Computed values

[HSE06@PBE] AlBN2 (space group C2/m, #12), under an applied pressure of 4.5 GPa: calculated E_gap = 3.90 eV
[HSE06@PBE] InGa2AlO6 (space group Cm): calculated E_gap = 4.07 eV
[r2SCAN meta-GGA] Ni, under an applied pressure of 6 GPa: calculated E_gap = 0.00 eV; vs experiment: Ni (Fm-3m) at ambient pressure: band gap = 0 eV (a metal, no gap)
[GGA-PBEsol] BiFeS3 (space group R3m, #160): calculated E_gap = 0.00 eV
[PBE+D3(BJ)] CdZn2O3 (space group P3m1) (remark: doubtful: the gap is so narrow that the bands may be crossed or inverted): calculated E_gap = 0.11 eV
[rev-vdW-DF2] YSbTe4 (space group P-6m2, #187), under an applied pressure of 4.5 GPa: calculated E_gap = 0.00 eV
[GGA-PBEsol] Cd4SiS6 (space group Cc, #9), strained +3% in shear between [010] and [001]: calculated E_gap = 1.39 eV; vs experiment: unstrained Cd4SiS6 (monoclinic, Cc): band gap = 2.75 eV
[PBE+D3] Ga (space group Fm-3m, #225): calculated E_gap = 0.00 eV; vs experiment: Ga (phase not stated): band gap = 0 eV (a metal, no gap)
[GGA-PBEsol] In3PAsBi (space group Pm, #6), (001) biaxial strain, ε_∥ = +1.6%, ε_⊥ = 0: calculated E_gap = 0.00 eV
[GGA-PBE] InSc3O6 (space group Pm, #6): calculated E_gap = 2.72 eV
[PBE0+D4] Ga5P3As2 (space group Imm2, #44): calculated E_gap = 2.80 eV; vs experiment: GaAs0.4P0.6 (alloy, F-43m): band gap = 2.1 eV (300 K)
[GGA-PBE] TaSi3C2Ge2 (space group Cm, #8): calculated E_gap = 0.00 eV